## rhombohedral SnMgN2 [R-3m]
hybrid DFT (HSE06) results
calculated least direct gap: 3.36 eV
experimental value: SnMgN2 (alloy, Fm-3m): band gap 2.3 eV

## Hg3(AsO4)I [Cc]
HSE06+D3 results
calculated least direct gap: 2.85 eV
density: 9.07 g/cm³
energy above competing phases: 28 meV/atom